{"compound": "Rh3RuHf4", "space_group": "Amm2, orthorhombic", "method": "PET-OMat-S (machine-learned potential)", "Debye characteristic temperature from elastic data [K]": 278.4}
{"compound": "PtNi4Fe", "space_group": "Amm2, orthorhombic", "method": "EAM (force field)", "Debye characteristic temperature from elastic data [K]": 353.5}
{"compound": "Sn2ZnMgSb4", "space_group": "I-4, tetragonal", "system": "1:1 superlattice", "method": "SevenNet-0 (machine-learned potential)", "Debye characteristic temperature from elastic data [K]": 144.6}
{"compound": "Ag2Mg2AsP", "space_group": "P4mm, tetragonal", "system": "1:1 superlattice", "method": "PET-OMAD-S (machine-learned potential)", "Debye characteristic temperature from elastic data [K]": 290.6}
{"compound": "Ni2PtPdGe2", "space_group": "P4mm, tetragonal", "system": "1:1 superlattice", "method": "PET-OMat-S (machine-learned potential)", "Debye characteristic temperature from elastic data [K]": 266.9}
{"compound": "Ti3GeN", "space_group": "Cmcm, orthorhombic", "method": "DFT (PBEsol)", "Debye characteristic temperature from elastic data [K]": 597.7}
{"compound": "RhCo2Ti", "space_group": "P4/mmm, tetragonal", "method": "r2SCAN meta-GGA", "Debye characteristic temperature from elastic data [K]": 537.3}
{"compound": "Cu4Pt3Pd3", "space_group": "P2/m, monoclinic", "system": "1:1 superlattice", "method": "DFT (PBEsol)", "Debye characteristic temperature from elastic data [K]": 324.7}
{"compound": "CrVMoTaC2", "space_group": "Pm, monoclinic", "system": "1:1 superlattice", "method": "PET-OMat-S (machine-learned potential)", "Debye characteristic temperature from elastic data [K]": 527.9}
{"compound": "Co2FeMnSi2", "space_group": "Pmc2_1, orthorhombic", "system": "1:1 superlattice", "method": "PET-OMat-S (machine-learned potential)", "Debye characteristic temperature from elastic data [K]": 517.3}
{"compound": "InScN2", "space_group": "Pmm2, orthorhombic", "system": "3:3 superlattice", "method": "r2SCAN meta-GGA", "Debye characteristic temperature from elastic data [K]": 421.6}
{"compound": "MgZnS2", "space_group": "P3m1", "system": "1 + 1 superlattice", "method": "HISS", "Debye characteristic temperature from elastic data [K]": 361.6}
{"compound": "CaSrRb2P2", "space_group": "P-4m2, tetragonal", "method": "DFT (PBEsol)", "Debye characteristic temperature from elastic data [K]": 188.7}
{"compound": "HgCdAs2P2", "space_group": "C2, monoclinic", "system": "1:1 superlattice", "method": "PET-OMAD-S (machine-learned potential)", "Debye characteristic temperature from elastic data [K]": 207.7}
{"compound": "BiMg2Ba2SbH2", "space_group": "P4mm, tetragonal", "system": "1:1 superlattice", "method": "PET-OMat-S (machine-learned potential)", "Debye characteristic temperature from elastic data [K]": 214.3}
{"compound": "IrGe", "space_group": "P6_3/mmc, hexagonal", "method": "DFT (PBEsol)", "Debye characteristic temperature from elastic data [K]": 303.7, "experiment": "IrGe (orthorhombic MnP-type, Pnma): Debye temperature 158 K (ceramic, calorimetric, low-temperature specific heat fit below 6 K)"}